{"formula": "Al3PAs2", "sg": "#44", "xc": "PBE", "bulk modulus [GPa]": 72}
{"formula": "fcc Co", "xc": "PBE", "bulk modulus [GPa]": 220, "observed": "bulk modulus 187 GPa (fcc)"}
{"formula": "TiMoN", "sg": "R3m", "xc": "SevenNet-0 (machine-learned potential)", "bulk modulus [GPa]": 261}
{"formula": "SrK3", "sg": "#221", "xc": "optB88-vdW", "bulk modulus [GPa]": 4}
{"formula": "ordered Ta0.25Nb0.75Sb", "sg": "#25", "xc": "PBE", "bulk modulus [GPa]": 129}
{"formula": "L12 Al3Sc", "xc": "PBEsol", "bulk modulus [GPa]": 92, "observed": "bulk modulus 91.5 GPa (L12 ordered cubic, 298 K)"}
{"formula": "ordered Ga0.25Al0.75", "sg": "#65", "xc": "PBEsol", "bulk modulus [GPa]": 75}
{"formula": "Ni4Pt3Fe5", "sg": "#6", "xc": "MACE-MPA-0 (machine-learned potential)", "bulk modulus [GPa]": 190}
{"formula": "cubic CsSnBr3", "sg": "Pm-3m", "xc": "r2SCAN", "bulk modulus [GPa]": 22}
{"formula": "AlPt2Co", "sg": "#160", "xc": "EAM (force field)", "bulk modulus [GPa]": 199}
{"formula": "ScP", "sg": "#194", "xc": "PBEsol", "bulk modulus [GPa]": 79}
{"formula": "MgAl2O4 spinel", "sg": "Fd-3m", "xc": "PBEsol", "bulk modulus [GPa]": 192, "observed": "bulk modulus 196.9 GPa (spinel, single crystal, 298 K, adiabatic)"}